{"formula": "YbZnSn", "sg": "P63mc", "xc": "SOGGA", "remark": "4f levels left out", "calculated band gap [eV]": 0.00, "experiment": "band gap 0 eV (metallic, no gap)"}
{"formula": "ordered CsSrAs0.5Sb0.5", "sg": "P4mm", "case": "neutral strontium-on-cesium antisite (14-fold site), 24-atom supercell", "xc": "mBEEF", "remark": "doubtful", "calculated largest energy gap near the Fermi level [eV]": 1.078}